DFT results

Task: estimate the PBEsol result for a film, in (010) orientation, of ordered Cs0.5Rb0.5AuSe (about 11 Å thick (on the ordered crystal's own axes)).
Answer: ionization potential (IP) 4.02 eV

Task: estimate the LDA result for a (0001)-oriented hexagonal sodium phosphide surface (13.2 Å film).
Answer: ionization potential (IP) 2.44 eV

Task: estimate the LDA result for a 2D form of β-gallium selenide (1 layer).
Answer: ionization potential (IP) 6.06 eV
Measurements on GaSe (P-6m2) find an ionisation energy of 5.4 eV (ultraviolet photoemission in ultrahigh vacuum).

Task: estimate the LDA result for a (1 0 0)-oriented orthorhombic LiBiSeTe surface (space group Pmn21) (4.4 Å film).
Answer: ionization potential (IP) 5.07 eV

Task: estimate the PBEsol+D3(BJ) result for the (11-20) surface of BeCdZnSe3 (space group P3m1) (5.9 Å film).
Answer: ionization potential (IP) 5.83 eV

Q: What does PBE give for a (010) film of CaF2 (about 7 Å thick, with H for the outermost F)?
A: The ionization potential (IP) is 5.84 eV.

Task: estimate the LDA result for a (1 1 0)-oriented zinc-blende indium arsenide surface (6.6 Å film).
Answer: ionization potential (IP) 5.04 eV
Measurements on it find an ionisation energy of 5.31 eV (single crystal, (110) face, 2.5e+15 carriers per cm³, 300 K, photoelectric emission).

Task: estimate the PBE result for a 2D form of ordered In0.5Ga0.5Se.
Answer: ionization potential (IP) 5.80 eV